First-principles data

linarite (PbCu(SO₄)(OH)₂) was studied in r2SCAN+rVV10 (remark: without LO-TO splitting), where its highest phonon wavenumber at q = 0 (without LO–TO splitting) equals 3566 1/cm.
CrVF₆ [R3̄] was studied in r2SCAN+U (remark: without LO-TO splitting), where its highest phonon wavenumber at q = 0 (without LO–TO splitting) equals 620 1/cm.
Ti₇Sn₃O₂₀ [Cmmm] was studied in r2SCAN (remark: has imaginary modes; without LO-TO splitting), where its highest phonon wavenumber at q = 0 (without LO–TO splitting) equals 794 1/cm.
Cu₂Ga₂TeS₃ [C2] was studied in r2SCAN (remark: without LO-TO splitting), where its highest phonon wavenumber at q = 0 (without LO–TO splitting) equals 336 1/cm.
C₆H₆CdN₄O₄ [P1̄] was studied in r2SCAN+rVV10 (remark: without LO-TO splitting), where its highest phonon wavenumber at q = 0 (without LO–TO splitting) equals 3668 1/cm.
Within r2SCAN+rVV10, In₃AsSe₂S [Pmn2₁] (remark: without LO-TO splitting) is found to have a highest phonon wavenumber at q = 0 (without LO–TO splitting) of 310 1/cm.
AuSc₃O₆ [P1̄] was studied in r2SCAN (remark: without LO-TO splitting), where its highest phonon wavenumber at q = 0 (without LO–TO splitting) equals 687 1/cm.
BaZnSi [P6₃/mmc] was studied in r2SCAN (remark: without LO-TO splitting), where its highest phonon wavenumber at q = 0 (without LO–TO splitting) equals 258 1/cm.
SrIrTeO₆ [P312] was studied in r2SCAN (remark: without LO-TO splitting), where its highest phonon wavenumber at q = 0 (without LO–TO splitting) equals 676 1/cm.
AgHgVO₄ [C2] was studied in r2SCAN (remark: has imaginary modes; without LO-TO splitting), where its highest phonon wavenumber at q = 0 (without LO–TO splitting) equals 862 1/cm.
BiRuO₅ [P1] was studied in r2SCAN+rVV10 (remark: has imaginary modes; without LO-TO splitting), where its highest phonon wavenumber at q = 0 (without LO–TO splitting) equals 816 1/cm.
FeCoP [Pnma] was studied in r2SCAN (remark: without LO-TO splitting), where its highest phonon wavenumber at q = 0 (without LO–TO splitting) equals 480 1/cm.
Na₂PtO₂ [Immm] was studied in r2SCAN (remark: without LO-TO splitting), where its highest phonon wavenumber at q = 0 (without LO–TO splitting) equals 557 1/cm.
Within r2SCAN, Mg6CrN5 [P63/mcm] (remark: has imaginary modes; without LO-TO splitting) is found to have a highest phonon wavenumber at q = 0 (without LO–TO splitting) of 886 1/cm.
kieserite-type NiSeO₄·H₂O was studied in r2SCAN+U (remark: without LO-TO splitting), where its highest phonon wavenumber at q = 0 (without LO–TO splitting) equals 3237 1/cm.
Experiment gives LiNiO2 (R-3m) a highest zone-centre phonon of 545 cm⁻¹ (powder, Raman scattering). Within r2SCAN+U, LiNiO₂ [C2/m] (remark: without LO-TO splitting) is found to have a highest phonon wavenumber at q = 0 (without LO–TO splitting) of 612 1/cm.